First-principles data

Calculations on ordered FeGe0.25Si0.75 in #146 (+2% (0001) biaxial strain, out-of-plane dimension fixed) with GGA-PBEsol yield an energy relative to the unstrained structure of 13.96 meV atom⁻¹ and a half-trace of the in-plane stress tensor (compression negative) of 9.757 GPa.
Calculations on rutile MgF2 in #136 (ε_biax = -2.4% in the (001) plane) with r2SCAN+D3(BJ) yield an average volume per atom of 10 A^3/atom. Measurements on unstrained MgF2 (P42/mnm) find a volume of 10.88 Å³/atom (diffraction).
With PBE+D3(BJ), we obtain for ZrTe5 in #63 (uniaxial strain ε = +2% along [100]) a theoretical electronic band gap of 0.0 eV. When unstrained ZrTe5 (Cmcm) is measured, the band gap is 0.04 eV (255 K, ARPES).
Calculations on GaIn3NAs3 in #6 with GGA-PBE (remark: without LO-TO splitting) yield a maximum zone-center phonon frequency (no LO-TO splitting) of 458 cm^-1.
With GGA-PBE, we obtain for Co8SiGe3 in P-6m2 a net spin moment of 0.0 Bohr magnetons per atom.
Calculations on PbHf2C MAX phase with GGA-PBE yield a density of states within about 0.2 eV of the Fermi energy of 0.382 states/eV per atom.
Calculations on ordered Sn0.5Ge0.5 in #186 (at 4.5 gigapascals) with GGA-PBE yield an enthalpy relative to the zinc-blende phase of 16.98 meV atom⁻¹.
With MACE-MPA-0 (machine-learned potential), we obtain for Fe4Cr in #12 (remark: without LO-TO splitting) a maximum zone-center phonon frequency (no LO-TO splitting) of 262 cm^-1.